Calculated properties

Task: estimate the HSE06 result for Mg2CdZn2Se5 (Imm2).
Answer: calculated minimum direct band gap 2.46 eV and calculated E_gap with SO coupling 2.39 eV

Q: What does HSE06 give for imiterite Ag2HgS2?
A: The calculated minimum direct band gap is 1.41 eV.

Q: What does HSE06 give for CdSiN2 (Pna21)?
A: The calculated minimum direct band gap is 3.35 eV and the calculated E_gap with SO coupling is 2.80 eV.

Q: What does HSE06 give for YAlCO (R-3m)?
A: The calculated minimum direct band gap is 1.97 eV, the ρ is 4.50 g cm⁻³ and the formation energy with respect to competing phases is 22 meV per atom.

Task: estimate the HSE06 result for La3O3Se (R-3).
Answer: calculated minimum direct band gap 0.95 eV and calculated E_gap with SO coupling 0.71 eV

Task: estimate the HSE06 result for FeOCl-type TiNBr.
Answer: calculated minimum direct band gap 1.57 eV

As measured, ZnS0.2Se0.8 (P63mc) has a band gap of 2.84 eV (nanostructure, UV-vis absorption edge).
Task: estimate the r2SCAN+rVV10 result for Zn5Se4S (P3m1).
Answer: calculated minimum direct band gap 1.92 eV

As measured, Li2WO4 (R-3) has an optical gap of 3.5 eV (indirect-transition Tauc fit, Kubelka-Munk Tauc plot).
Task: estimate the HSE06 result for Li2WO4 (Fd-3m).
Answer: calculated minimum direct band gap 6.50 eV, calculated E_gap with SO coupling 6.46 eV, ρ 5.72 g cm⁻³ and formation energy with respect to competing phases 51 meV per atom